[Boltzmann equation in r2SCAN] PtSiS (P213), temperature: 300: directionally averaged lattice contribution to the thermal conductivity at 300 K (DFT, r2SCAN) = 42.4 W/mK, minimum principal component of κ_ph(300 K) from the BTE at the r²SCAN level = 42.45 W/mK, lattice thermal conductivity anisotropy ratio κ_max/κ_min at 300 K (BTE, r2SCAN) = 1.00, r2SCAN BTE mode-averaged phonon linewidth normalized by frequency at 300 K = 0.2 %, relative coherence contribution to the lattice thermal conductivity at 300 K (BTE, r2SCAN) = 0.0 %
[Boltzmann equation in r2SCAN] LiLuZnN2 (P3m1), temperature: 300: directionally averaged lattice contribution to the thermal conductivity at 300 K (DFT, r2SCAN) = 9.6 W/mK, minimum principal component of κ_ph(300 K) from the BTE at the r²SCAN level = 7.70 W/mK, lattice thermal conductivity anisotropy ratio κ_max/κ_min at 300 K (BTE, r2SCAN) = 1.37, r2SCAN BTE mode-averaged phonon linewidth normalized by frequency at 300 K = 2.1 %, relative coherence contribution to the lattice thermal conductivity at 300 K (BTE, r2SCAN) = 2 %
[Boltzmann equation in r2SCAN] Cs2LiTaS4 (Fddd), temperature: 300: directionally averaged lattice contribution to the thermal conductivity at 300 K (DFT, r2SCAN) = 0.35 W/mK, minimum principal component of κ_ph(300 K) from the BTE at the r²SCAN level = 0.25 W/mK, lattice thermal conductivity anisotropy ratio κ_max/κ_min at 300 K (BTE, r2SCAN) = 2.16, r2SCAN BTE mode-averaged phonon linewidth normalized by frequency at 300 K = 7.7 %, relative coherence contribution to the lattice thermal conductivity at 300 K (BTE, r2SCAN) = 30 %
[Boltzmann equation in r2SCAN] CaPtO3 (Cmcm), temperature: 300: directionally averaged lattice contribution to the thermal conductivity at 300 K (DFT, r2SCAN) = 26.6 W/mK
[Boltzmann equation in r2SCAN] calcium titanate (R3c), temperature: 300: directionally averaged lattice contribution to the thermal conductivity at 300 K (DFT, r2SCAN) = 5.1 W/mK, minimum principal component of κ_ph(300 K) from the BTE at the r²SCAN level = 5.02 W/mK, lattice thermal conductivity anisotropy ratio κ_max/κ_min at 300 K (BTE, r2SCAN) = 1.06, r2SCAN BTE mode-averaged phonon linewidth normalized by frequency at 300 K = 3.3 %, relative coherence contribution to the lattice thermal conductivity at 300 K (BTE, r2SCAN) = 16 % [experiment: CaTiO3 (Pnma): thermal conductivity = 4.7 W/(m K) (298 K)]
[Boltzmann equation in r2SCAN] sodium orthoantimonate (P2/c): directionally averaged lattice contribution to the thermal conductivity at 300 K (DFT, r2SCAN) = 3.36 W/mK
[Boltzmann equation in r2SCAN] K3AsO3 (P213), temperature: 300: directionally averaged lattice contribution to the thermal conductivity at 300 K (DFT, r2SCAN) = 0.71 W/mK, minimum principal component of κ_ph(300 K) from the BTE at the r²SCAN level = 0.71 W/mK, lattice thermal conductivity anisotropy ratio κ_max/κ_min at 300 K (BTE, r2SCAN) = 1.00, r2SCAN BTE mode-averaged phonon linewidth normalized by frequency at 300 K = 5.5 %, relative coherence contribution to the lattice thermal conductivity at 300 K (BTE, r2SCAN) = 44 %
[Boltzmann equation in r2SCAN] CuAl3P2S2 (Pmn21), temperature: 300: directionally averaged lattice contribution to the thermal conductivity at 300 K (DFT, r2SCAN) = 9.1 W/mK
[Boltzmann equation in r2SCAN] beta-lutetium pyrosilicate, temperature: 300: directionally averaged lattice contribution to the thermal conductivity at 300 K (DFT, r2SCAN) = 9.2 W/mK [experiment: thermal conductivity = 4.4 W/(m K) (295 K)]
[Boltzmann equation in r2SCAN] stibiocolumbite (NbSbO4), temperature: 300: directionally averaged lattice contribution to the thermal conductivity at 300 K (DFT, r2SCAN) = 1.93 W/mK, minimum principal component of κ_ph(300 K) from the BTE at the r²SCAN level = 1.53 W/mK, lattice thermal conductivity anisotropy ratio κ_max/κ_min at 300 K (BTE, r2SCAN) = 1.60, mode-averaged phonon linewidth normalized by frequency at 300 K with the r2SCAN meta-GGA = 3.4 %, relative coherence contribution to the lattice thermal conductivity at 300 K (BTE, r2SCAN) = 30 %
[Boltzmann equation in r2SCAN] lithium metatitanate (Cmc21), temperature: 300: directionally averaged lattice contribution to the thermal conductivity at 300 K (DFT, r2SCAN) = 12.2 W/mK [experiment: Li2TiO3 (C2/c): thermal conductivity = 3 W/(m K) (polycrystal, 300 K, laser flash diffusivity and heat capacity)]
[Boltzmann equation in r2SCAN] ZrPtGe (F-43m), temperature: 300: directionally averaged lattice contribution to the thermal conductivity at 300 K (DFT, r2SCAN) = 14.2 W/mK
[Boltzmann equation in r2SCAN] lanthanum niobate (P21/c), temperature: 300: directionally averaged lattice contribution to the thermal conductivity at 300 K (DFT, r2SCAN) = 3 W/mK, minimum principal component of κ_ph(300 K) from the BTE at the r²SCAN level = 2.35 W/mK, lattice thermal conductivity anisotropy ratio κ_max/κ_min at 300 K (BTE, r2SCAN) = 1.54, mode-averaged phonon linewidth normalized by frequency at 300 K with the r2SCAN meta-GGA = 2.7 %, relative coherence contribution to the lattice thermal conductivity at 300 K (BTE, r2SCAN) = 18 %
[Boltzmann equation in r2SCAN] K2NiF4-type Rb2MgF4 (I4/mmm): directionally averaged lattice contribution to the thermal conductivity at 300 K (DFT, r2SCAN) = 3.44 W/mK
[Boltzmann equation in r2SCAN] scheelite-type lanthanum arsenate, temperature: 300: directionally averaged lattice contribution to the thermal conductivity at 300 K (DFT, r2SCAN) = 6.3 W/mK
[Boltzmann equation in r2SCAN] delafossite CuRhO2 (R-3m), temperature: 300: directionally averaged lattice contribution to the thermal conductivity at 300 K (DFT, r2SCAN) = 80.5 W/mK
[Boltzmann equation in r2SCAN] magnesium zirconate (R3c), temperature: 300: directionally averaged lattice contribution to the thermal conductivity at 300 K (DFT, r2SCAN) = 10.6 W/mK, minimum principal component of κ_ph(300 K) from the BTE at the r²SCAN level = 10.33 W/mK, lattice thermal conductivity anisotropy ratio κ_max/κ_min at 300 K (BTE, r2SCAN) = 1.09, r2SCAN BTE mode-averaged phonon linewidth normalized by frequency at 300 K = 1.5 %, relative coherence contribution to the lattice thermal conductivity at 300 K (BTE, r2SCAN) = 4 %
[Boltzmann equation in r2SCAN] LiCaVO4 (Cmcm), temperature: 300: directionally averaged lattice contribution to the thermal conductivity at 300 K (DFT, r2SCAN) = 5.4 W/mK, minimum principal component of κ_ph(300 K) from the BTE at the r²SCAN level = 4.39 W/mK, lattice thermal conductivity anisotropy ratio κ_max/κ_min at 300 K (BTE, r2SCAN) = 1.36, r2SCAN BTE mode-averaged phonon linewidth normalized by frequency at 300 K = 3.7 %, relative coherence contribution to the lattice thermal conductivity at 300 K (BTE, r2SCAN) = 8 %
[Boltzmann equation in r2SCAN] LuCo3O6 (Cmcm), temperature: 300: directionally averaged lattice contribution to the thermal conductivity at 300 K (DFT, r2SCAN) = 34.0 W/mK, minimum principal component of κ_ph(300 K) from the BTE at the r²SCAN level = 14.23 W/mK, lattice thermal conductivity anisotropy ratio κ_max/κ_min at 300 K (BTE, r2SCAN) = 3.37, r2SCAN BTE mode-averaged phonon linewidth normalized by frequency at 300 K = 0.6 %, relative coherence contribution to the lattice thermal conductivity at 300 K (BTE, r2SCAN) = 1 %
[Boltzmann equation in r2SCAN] zinc rhodium oxide (Fd-3m), temperature: 300: directionally averaged lattice contribution to the thermal conductivity at 300 K (DFT, r2SCAN) = 52.6 W/mK, minimum principal component of κ_ph(300 K) from the BTE at the r²SCAN level = 52.62 W/mK, lattice thermal conductivity anisotropy ratio κ_max/κ_min at 300 K (BTE, r2SCAN) = 1.00, r2SCAN BTE mode-averaged phonon linewidth normalized by frequency at 300 K = 0.3 %, relative coherence contribution to the lattice thermal conductivity at 300 K (BTE, r2SCAN) = 1 %
[Boltzmann equation in r2SCAN] NaBaBr3 (Pnma), temperature: 300: directionally averaged lattice contribution to the thermal conductivity at 300 K (DFT, r2SCAN) = 0.40 W/mK
[Boltzmann equation in r2SCAN] Sm2CF2 (P-3m1), temperature: 300: directionally averaged lattice contribution to the thermal conductivity at 300 K (DFT, r2SCAN) = 5.9 W/mK, minimum principal component of κ_ph(300 K) from the BTE at the r²SCAN level = 4.99 W/mK, lattice thermal conductivity anisotropy ratio κ_max/κ_min at 300 K (BTE, r2SCAN) = 1.27, mode-averaged phonon linewidth normalized by frequency at 300 K with the r2SCAN meta-GGA = 2.8 %, relative coherence contribution to the lattice thermal conductivity at 300 K (BTE, r2SCAN) = 4 %
[Boltzmann equation in r2SCAN] 3C-silicon carbide, temperature: 300: directionally averaged lattice contribution to the thermal conductivity at 300 K (DFT, r2SCAN) = 492 W/mK, minimum principal component of κ_ph(300 K) from the BTE at the r²SCAN level = 491.71 W/mK, lattice thermal conductivity anisotropy ratio κ_max/κ_min at 300 K (BTE, r2SCAN) = 1.00, r2SCAN BTE mode-averaged phonon linewidth normalized by frequency at 300 K = 0.1 %, relative coherence contribution to the lattice thermal conductivity at 300 K (BTE, r2SCAN) = 1 % [experiment: thermal conductivity = 5 W/(cm K) (β (cubic, 3C))]
[Boltzmann equation in r2SCAN] Na2InNpO6 (P21/c), temperature: 300: directionally averaged lattice contribution to the thermal conductivity at 300 K (DFT, r2SCAN) = 3.25 W/mK, minimum principal component of κ_ph(300 K) from the BTE at the r²SCAN level = 3.14 W/mK, lattice thermal conductivity anisotropy ratio κ_max/κ_min at 300 K (BTE, r2SCAN) = 1.07, mode-averaged phonon linewidth normalized by frequency at 300 K with the r2SCAN meta-GGA = 3.8 %, relative coherence contribution to the lattice thermal conductivity at 300 K (BTE, r2SCAN) = 17 %